Computed values

r2SCAN+rVV10 gives Fe2CuAuP2 (Pm) a theoretical energy gap of 0.00 eV.
HSE06 hybrid DFT gives ZrOS (P-62m) a theoretical energy gap of 1.32 eV.
HSE06 hybrid DFT gives Th3P2N2 (R-3m) a theoretical energy gap of 1.43 eV.
When TlPbI3 (Cmcm) is measured, the band gap is 2.3 eV. an optimally tuned hybrid with spin-orbit coupling predicts that orthorhombic TlPbI3 (#63) has a theoretical energy gap of 2.51 eV.
r2SCANh gives orthorhombic InWN3 (#67) a theoretical energy gap of 1.93 eV.
HSE06 hybrid DFT predicts that tetragonal CsPbSn (#121) has a theoretical energy gap of 0.61 eV.
Experimentally, AlPO4 (phase not stated) has an optical gap of 8.1 eV. DD-RSH-CAM gives hexagonal AlPO4 (#187) a theoretical energy gap of 6.44 eV.
Measurements on Li2O (Fm-3m) find a band gap of 8.0 eV. HSE06 hybrid DFT predicts that hexagonal Li2O (#189) has a theoretical energy gap of 7.02 eV.
GW (G0W0@HSE06) gives Cs9MgAs8Cl7 (P-42m) (start: HSE06) a theoretical energy gap of 2.87 eV.
r2SCAN+U+rVV10 predicts that monoclinic Zn2Sb2O5 (#14) (spin-restricted) has a theoretical energy gap of 3.38 eV.
LAK gives Rb2KP (F-43m) a theoretical energy gap of 1.45 eV.
r2SCAN+rVV10 predicts that tetragonal Ti2Ni3Bi3 (#123) has a theoretical energy gap of 0.00 eV.